{"formula": "L10 TiAl", "case": "-3% strain along the [001] axis, no transverse cell relaxation", "xc": "HISS", "lowest zone-centre optic mode frequency (negative when imaginary) [cm-1]": 306.9}
{"formula": "SrNiRuSi2", "sg": "F222", "xc": "r²SCAN", "theoretical bandgap energy [eV]": 0.00}
{"formula": "Sr2GeO4", "sg": "#139", "case": "biaxially strained by +0.5% in the (001) plane", "xc": "r²SCAN", "lowest zone-centre optic mode frequency (negative when imaginary) [cm-1]": 129.9, "lattice thermal conductivity (κxx + κyy + κzz)/3 at room temperature [W/mK]": 9.351, "lattice thermal conductivity perpendicular to the c axis at room temperature [W/mK]": 9.766, "c-axis phonon thermal conductivity κph at room temperature [W/mK]": 8.521, "mean κ_lat of the monoisotopic crystal at room temperature [W/mK]": 9.402}
{"formula": "SbNO", "sg": "Cc", "xc": "HSE", "theoretical bandgap energy [eV]": 2.69}
{"formula": "Na2SiSeO6", "sg": "#146", "case": "biaxially strained by +0.75% in the (11-20) plane", "xc": "GGA-PBEsol", "ΔE vs. the undeformed cell [meV atom⁻¹]": 0.743, "mean biaxial stress (tension positive) [GPa]": 1.469}
{"formula": "TaNi2", "sg": "#227", "xc": "r²SCAN", "ΔEf [eV atom⁻¹]": -0.22}
{"formula": "NaSc2BiO6", "sg": "#146", "xc": "SevenNet-0 (machine-learned potential)", "elastic stiffness c44 [GPa]": 46.89, "Poisson's ratio (Hill)": 0.311, "polycrystalline longitudinal sound velocity [km s⁻¹]": 5.741, "transverse elastic wave velocity in the polycrystal [km s⁻¹]": 3.005, "ΘD (elastic) [K]": 423.8}
{"formula": "ScZrRuPt", "sg": "I-4m2", "xc": "N12", "mean atomic volume [Å³/atom]": 17.1}
{"formula": "SrMgZrPt2", "sg": "#119", "xc": "vdW-DF2", "K0 [GPa]": 66}
{"formula": "Hf2CSe MAX phase", "xc": "SevenNet-0 (machine-learned potential)", "ΔEf [eV atom⁻¹]": -1.23}
{"formula": "AgGaTe2", "sg": "#122", "experimental value": "longitudinal speed of sound = 2.99 km/s, Debye temperature = 212 K (chalcopyrite)", "xc": "GGA-PBEsol", "elastic stiffness c44 [GPa]": 24.34, "frequency of the highest optical mode at Γ in the computed cell [cm-1]": 200.6, "Poisson's ratio (Hill)": 0.336, "polycrystalline longitudinal sound velocity [km s⁻¹]": 3.490, "transverse elastic wave velocity in the polycrystal [km s⁻¹]": 1.736, "ΘD (elastic) [K]": 187.0}
{"formula": "Mg6AgGa2", "sg": "#189", "xc": "GGA-PBEsol", "average DOS within approximately ±0.2 eV of the Fermi level [states/eV per atom]": 0.361}